Within DFT-r2SCAN, TcIr7 [Fm-3m] is found to have a volume per atom of 14.2 Å^3/atom.

Within r2SCAN+rVV10, Sc3CuGa2 [P-3m1] is found to have a volume per atom of 18.0 Å^3/atom.

Within r2SCAN+rVV10, Nb3SBr7 [P3m1] is found to have a volume per atom of 25.2 Å^3/atom.

Experimentally, LaI (P63/mmc) has a volume of 32.46 Å³/atom (diffraction). Within DFT-r2SCAN, NiAs-type lanthanum monoiodide is found to have a volume per atom of 33.5 Å^3/atom.